Simulation summary

Experiment gives unstrained Sn2Ni3S2 (R-3m) a volume of 16.19 Å³/atom (diffraction). PET-OMat-S (machine-learned potential) predicts that shandite Sn2Ni3S2 ((0001) plane strained biaxially by +1.5%) has a volume of 17 Å³ per atom.